{"compound": "rhombohedral Sc2Te3", "space_group": "R-3, No. 148", "method": "TASK", "calculated band gap [eV]": 0.98}
{"compound": "tetragonal Pt2ReTi3", "space_group": "P4/mmm, No. 123", "method": "LDA", "calculated band gap [eV]": 0.00}
{"compound": "orthorhombic PtPdNb", "space_group": "Imm2, No. 44", "system": "in the NbCoPd lattice", "method": "HSE06", "remark": "doubtful", "calculated band gap [eV]": 0.00}
{"compound": "orthorhombic TlK2PO4", "space_group": "Imm2, No. 44", "method": "DD-r²SCANH", "calculated band gap [eV]": 6.67}
{"compound": "tetragonal ordered BeSn0.5Si0.5P2", "space_group": "I-4, No. 82", "method": "PBE0", "calculated band gap [eV]": 2.28}
{"compound": "monoclinic Sn2ZrS6", "space_group": "C2/m, No. 12", "method": "HISS", "calculated band gap [eV]": 1.52}
{"compound": "rhombohedral ordered In0.6Al0.4P0.4Sb0.6", "space_group": "R3m, No. 160", "system": "+1.5% strain applied along the [1-100] axis", "method": "HSE06", "calculated band gap [eV]": 0.00}
{"compound": "monoclinic CsH2N", "space_group": "Cm, No. 8", "method": "HISS+SOC", "calculated band gap [eV]": 3.78}
{"compound": "tetragonal MnO", "space_group": "P4_2/mmc, No. 131", "measured": "MnO (manganosite, Fm-3m): band gap 3.6 eV", "method": "HSE06", "remark": "not the ground state", "calculated band gap [eV]": 0.00}
{"compound": "In5N2PAs2", "space_group": "R3m", "system": "+2.4% biaxial strain in the (0001) plane, other dimensions held", "method": "HSE06", "calculated band gap [eV]": 0.00}
{"compound": "cubic Ge3P4", "space_group": "P-43m, No. 215", "system": "in the Si3P4 lattice", "method": "HSE06", "calculated band gap [eV]": 0.46}
{"compound": "monoclinic MnAgO2", "space_group": "C2/m, No. 12", "system": "+1% (100) biaxial strain", "measured": "unstrained MnAgO2 (C2/m): band gap 1.43 eV (powder, indirect optical transition)", "method": "HISS", "remark": "not the ground state", "calculated band gap [eV]": 2.73}
{"compound": "Ba2BeN2", "space_group": "I4/mmm", "method": "MVS", "calculated band gap [eV]": 1.23}
{"compound": "As2Se3", "space_group": "C2/m", "system": "+1.5% uniaxial strain along [100]", "measured": "unstrained As2Se3 (amorphous): optical gap 1.76 eV (298 K, Tauc gap)", "method": "evGW0@r²SCAN", "calculated band gap [eV]": 1.18}
{"compound": "WMoRuPt", "space_group": "Pmmm", "system": "on the lattice of NbMoRuPt", "method": "HSE06", "calculated band gap [eV]": 0.00}
{"compound": "CoNiSn4", "space_group": "R-3m", "method": "PBEsol", "calculated band gap [eV]": 0.00}